Calculated properties

Calculations on the (010) facet of ordered Hf0.5Ti0.5C (Pmmn, orthorhombic) (4.5 Å thick layer) with DFT (PBE) yield a WF of 3.41 eV. Calculations on Pd6Ge2Si (P-62m) with DFT (PBE) yield a unit-cell parameter a of 6.700 Å, a lattice constant c of 3.488 Å, a D_calc of 9.941 g/cm^3, a mean nearest-neighbour (NN) spacing of 2.525 Å and a shortest nearest-neighbor distance of 2.455 Å. Calculations on the (010) facet of ordered TiSi0.5Ge0.5 (C2/m, monoclinic) (3.7 Å thick layer) with DFT-LDA yield a DOS within ~0.2 eV of EF of 1.653 states/eV per atom. Calculations on the (10-10) facet of NbRu3Al2 (P-3m1, trigonal) (11.3 Å thick layer) with DFT (PBE) yield a surface energy of 2.50 J/m^2. With DFT (PBE), we obtain for CoPd2NiGe4 (Pm, monoclinic) a DOS within ~0.4 eV of EF of 0.378 states/eV per atom. Calculations on cubic spinel ZnIn2O4 with DFT (PBEsol) yield a V/N of 12.9 A^3/atom. With DFT (PBE), we obtain for the (010) facet of MnCoP (Pnma, orthorhombic) (5.1 Å thick layer) (remark: doubtful) a DOS within ~0.2 eV of EF of 0.597 states/eV per atom and a spin polarization around the Fermi energy of -9.06 %. With LAK, we obtain for Pb2GeSiO8 (Pmmm) (remark: doubtful: it includes the strain energy of another functional's geometry) a ΔHf of -1.38 eV per atom. Calculations on a thin film exposing the (010) face of Si2N2O (thickness of about 8 Å, with substitution of the outermost N by As) with PBE+D3 yield an EA of 4.04 eV. With DFT (PBE), we obtain for ordered Na1.75Li0.25Se (P-43m, cubic) an incompressibility of 25 GPa. Calculations on a free-standing 2D crystal of SbI3 with DFT (PBE) yield an ω_max(Γ) of the simulation cell of 172.2 cm^-1. Calculations on ordered GeS0.25Se0.75 (Pm, monoclinic) with rVV10 yield a hole eff. mass (directional harmonic avg.) of 0.531 m_0, a Voigt–Reuss–Hill shear modulus of 16.01 GPa, a modulus of elasticity (Hill average) of 40.62 GPa and a Voigt-Reuss-Hill Poisson ratio ν_VRH of 0.269. Calculations on a free-standing 2D crystal of 1T-SnSe2 (1 monolayer) with PBEsol+D3(BJ) yield an EA of 5.28 eV. In the lab, SnSe2 (P-3m1) shows an electron affinity of 5.18 eV (n-type). Calculations on the (10-10) facet of NbC (P63/mmc, hexagonal) (6.4 Å thick layer) with DFT-LDA yield a DOS within ~0.2 eV of EF of 0.609 states/eV per atom. Calculations on a Re_Mo center in a sheet of MoS2 (1 of 12 replaced) with DFT (PBE) yield a unit-cell parameter a of 3.196 Å, a vertical distance between the top and bottom atoms of 3.115 Å, a ⟨d⟩ from the doped site to its 6 NNs of 2.389 Å and a relative change in area per atom of 0.802 %. With DFT (PBEsol), we obtain for Bi substituting for Nb (site 3 of 3) in TaNbCN (Pm) (1 in 6) a substitution energy E_sub of 6.57 eV. Calculations on Sb3As (R3m, rhombohedral) with AM05 yield a V/N of 28.3 A^3/atom. With r2SCAN meta-GGA, we obtain for HfNb2VO8 (Pmmm) (remark: doubtful: it includes the strain energy of another functional's geometry) a mixing energy relative to HfV3O8 and HfNb3O8 in the Pmmm structure of -67.33 meV per atom. Calculations on InGa5P6 (P3m1, trigonal) with SevenNet-l3i5+D3(BJ) (machine-learned potential) yield a ΔHf of -0.34 eV per atom. Calculations on B2 CoAl with DFT (PBEsol) yield a ΔHf of -0.61 eV per atom. When it is measured, the formation enthalpy is -26.4 kcal/mol (298 K). Calculations on Ga3Al3As2PSb3 (P31m, trigonal) with PBE+D3(BJ) yield a CBM effective mass of 0.15 m_0. Calculations on a (001) film of NiSi (about 8 Å thick) with DFT (PBEsol) yield a DOS within ~0.2 eV of EF of 0.430 states/eV per atom. With r2SCAN meta-GGA, we obtain for a V_Zn^{0} center in Mg3ZnS3O (Amm2, orthorhombic) (32 atoms per supercell) an average outward displacement of the defect's nearest neighbors of -0.127 Å and a maximum change in position of a host atom of 0.234 Å. Calculations on the (001) surface of TiO2-II (Pbcn) (7.3 Å film) with HSE06 hybrid DFT yield an ionization energy of 7.64 eV. Experimentally, TiO2 (P42/mnm) has an ionisation energy of 7.36 eV (single crystal, (001) face, photoelectron spectroscopy). Calculations on Lu3InAl4O12 (R3, rhombohedral) with DFT (PBEsol) yield a CBM effective mass of 0.44 m_0. With PBEsol+D3, we obtain for the (110) facet of 3C-SiC (15.4 Å layer with hydrogen surface passivation) an ionization energy of 5.06 eV. Calculations on 3R graphite (C) with rev-vdW-DF2 yield a min. optical phonon freq. at Γ (imag. as negative) of 852.4 cm^-1. With PET-OMat-S (machine-learned potential), we obtain for MnFe2 (Cmmm, orthorhombic) a V/N of 11.2 A^3/atom. With PET-OMAD-S (machine-learned potential), we obtain for the (110) facet of B1 ScN (9.5 Å thick layer) a surface energy of 2.84 J/m^2. With PET-OMat-S (machine-learned potential), we obtain for the (100) surface of GaPSe4 (I-4) (6.0 Å film) a surface energy of 0.25 J/m^2. Calculations on a free-standing 2D crystal of ordered SnS1.75Se0.25 (Pm, monoclinic) (2-layer-thick film) with PBE+D3(BJ) (remark: doubtful) yield an EA of 5.32 eV. Calculations on the (110) facet of fcc Al (8.5 Å thick layer) with PBE+D3(BJ) yield a WF of 3.97 eV. In experiments on it, the work function is 4.28 eV (fcc, (110) face).